orthorhombic Mo3Ta4W (Pmmm) by r2SCAN-L → density of states within about 0.4 eV of the Fermi level 0.810 states/eV per atom
tetragonal Pd2Si2U (I4/mmm) by LDA (VWN) → density of states within about 0.4 eV of the Fermi level 1.551 states/eV per atom, largest spin moment on one atom 1.807 μB [lab value: ordered moment 1.96 μB (powder, for U, 4.2 K, neutron diffraction)]